Computed values

compound	space group	system	theory	result	observed
tetragonal ordered InAs0.5Sb0.5	#115	-	DFT-LDA	lowest optical phonon at the zone centre (negative if imaginary) 44.55 cm⁻¹	-
rhombohedral Ti3Hf2C2N3	#160	-	PET-OMat-S (machine-learned potential)	volume 10.8 Å³ per atom	-
trigonal Ga2YB3As6	#156	on the lattice of Ga2InB3As6	rev-vdW-DF2	computed band gap 0.00 eV	-
orthorhombic lithium manganese phosphate	#62	-2.4% biaxial strain in the (001) plane	DFT (PBE)	volume 10.7 Å³ per atom	unstrained LiMnPO4 (Pnma): volume = 10.81 Å³/atom (diffraction)
Mn4HgGaO7	P63/mmc	-	r2SCAN meta-GGA	magnetic moment 1.46 μB per atom	-
Sc3La	Fm-3m	-	vdW-DF-cx	elastic constant C44 47.09 GPa; Poisson's ratio (Hill average) 0.332	-
trigonal Y3AlIn2N6	#157	-	DFT (PBE)	hole mass (harmonic mean over directions) 2.109 m_e	-
orthorhombic tantalum pentoxide	#65	+1.5% biaxial strain in the (001) plane	r2SCAN meta-GGA	energy relative to the unstrained cell 11.23 meV/atom; mean in-plane stress, positive in tension 8.364 GPa	-